DFT results

1. Na3BiO4 (No. 13): G0W0 with the Bethe-Salpeter equation (from r2SCAN) (remark: estimated for the indirect exciton, with the direct one at 2.68 eV) calculated optical gap by G0W0 and the Bethe-Salpeter equation 2.59 eV; vs experiment: band gap = 2.61 eV (monoclinic, powder)
2. Ca2ZrTiGe2O10 (P-1): G0W0 with the Bethe-Salpeter equation (from r2SCAN) (remark: estimated for the indirect exciton, with the direct one at 4.20 eV) calculated optical gap by G0W0 and the Bethe-Salpeter equation 4.11 eV
3. Ca6N3I2F (No. 164): G0W0 with the Bethe-Salpeter equation (from r2SCAN) calculated optical gap by G0W0 and the Bethe-Salpeter equation 3.25 eV, energy of the lowest direct exciton by G0W0 and the Bethe-Salpeter equation 3.27 eV, binding energy of the lowest singlet exciton on G0W0's levels 0.236 eV
4. C9H11O2N3S (No. 9): G0W0 with the Bethe-Salpeter equation (from r2SCAN) calculated optical gap by G0W0 and the Bethe-Salpeter equation 3.42 eV, energy of the lowest direct exciton by G0W0 and the Bethe-Salpeter equation 3.42 eV, calculated binding energy of the exciton that the optical gap counts 1.02 eV, binding energy of the lowest singlet exciton on G0W0's levels 1.02 eV
5. MgIn2C2 (P-3m1): G0W0 with the Wannier-Mott model (from r2SCAN) (remark: with the binding by the Wannier-Mott model) calculated optical gap by G0W0 and the Bethe-Salpeter equation 0.40 eV, energy of the lowest direct exciton by G0W0 and the Bethe-Salpeter equation 0.40 eV
6. Y2MgZrO6 (No. 14): G0W0 with the Bethe-Salpeter equation (from r2SCAN) (remark: estimated for the indirect exciton, with the direct one at 6.10 eV) calculated optical gap by G0W0 and the Bethe-Salpeter equation 5.82 eV
7. Li4(OH)3Br (No. 11): G0W0 with the Bethe-Salpeter equation (from r2SCAN) calculated optical gap by G0W0 and the Bethe-Salpeter equation 6.99 eV, energy of the lowest direct exciton by G0W0 and the Bethe-Salpeter equation 6.99 eV, calculated binding energy of the exciton that the optical gap counts 1.20 eV
8. Hf3SiO8 (No. 121): G0W0 with the Bethe-Salpeter equation (from r2SCAN) (remark: estimated for the indirect exciton, with the direct one at 6.22 eV) calculated optical gap by G0W0 and the Bethe-Salpeter equation 5.98 eV
9. InTeS (No. 14): G0W0 with the Wannier-Mott model (from r2SCAN) (remark: estimated for the indirect exciton, with the direct one at 1.18 eV, and with the binding by the Wannier-Mott model) calculated optical gap by G0W0 and the Bethe-Salpeter equation 0.67 eV
10. monoclinic yttria: G0W0 with the Bethe-Salpeter equation (from r2SCAN) (remark: estimated for the indirect exciton, with the direct one at 5.71 eV) calculated optical gap by G0W0 and the Bethe-Salpeter equation 5.50 eV; vs experiment: Y2O3 (Ia-3): band gap = 5.6 eV (approximate value)
11. K2Mo3O10 (potassium trimolybdate) (No. 15): G0W0 with the Bethe-Salpeter equation (from r2SCAN) calculated optical gap by G0W0 and the Bethe-Salpeter equation 3.64 eV, energy of the lowest direct exciton by G0W0 and the Bethe-Salpeter equation 3.65 eV, calculated binding energy of the exciton that the optical gap counts 2.10 eV
12. MgCd3Te4 (Amm2): G0W0 with the Wannier-Mott model (from r2SCAN) (remark: with the binding by the Wannier-Mott model) calculated optical gap by G0W0 and the Bethe-Salpeter equation 2.10 eV
13. GaOF (No. 92): G0W0 with the Bethe-Salpeter equation (from r2SCAN) calculated optical gap by G0W0 and the Bethe-Salpeter equation 5.79 eV, energy of the lowest direct exciton by G0W0 and the Bethe-Salpeter equation 5.79 eV, calculated binding energy of the exciton that the optical gap counts 0.53 eV
14. ZnMoO4 (zinc molybdate) (No. 13): G0W0 with the Bethe-Salpeter equation (from r2SCAN) calculated optical gap by G0W0 and the Bethe-Salpeter equation 3.27 eV, energy of the lowest direct exciton by G0W0 and the Bethe-Salpeter equation 3.27 eV, calculated binding energy of the exciton that the optical gap counts 0.37 eV; vs experiment: band gap = 3.22 eV (wolframite)
15. Sn2O3 (tin sesquioxide) (No. 14): G0W0 with the Wannier-Mott model (from r2SCAN) (remark: with the binding by the Wannier-Mott model) calculated optical gap by G0W0 and the Bethe-Salpeter equation 3.09 eV, energy of the lowest direct exciton by G0W0 and the Bethe-Salpeter equation 3.11 eV
16. KScP2O7 (potassium scandium diphosphate) (No. 14): G0W0 with the Bethe-Salpeter equation (from r2SCAN) calculated optical gap by G0W0 and the Bethe-Salpeter equation 7.11 eV, energy of the lowest direct exciton by G0W0 and the Bethe-Salpeter equation 7.20 eV, calculated binding energy of the exciton that the optical gap counts 1.50 eV